## InAlHgS2Se2 (C2, monoclinic)
HSE06@PBE results
calculated widest gap near the Fermi level: 2.152 eV
calculated gap between filled and empty levels: 2.152 eV

## ScAgO2 (P63/mmc), neutral O vacancy, 32-atom cell
HSEsol results
calculated widest gap near the Fermi level: 2.215 eV
calculated gap between filled and empty levels: 2.215 eV
observed: undoped ScAgO2 (R-3m): optical gap = 3.8 eV (powder, diffuse reflectance)

## willemite-II Si3N4, neutral Si antisite on the N site (Si_N), 28 atoms per supercell
PBE results
calculated widest gap near the Fermi level: 1.784 eV
calculated gap between filled and empty levels: 0.412 eV
observed: undoped Si3N4 (amorphous): band gap = 5.0 eV (approximate value)

## SiGe5C6 (P31m, trigonal)
PBE+D3 results
calculated widest gap near the Fermi level: 0.785 eV
calculated gap between filled and empty levels: 0.785 eV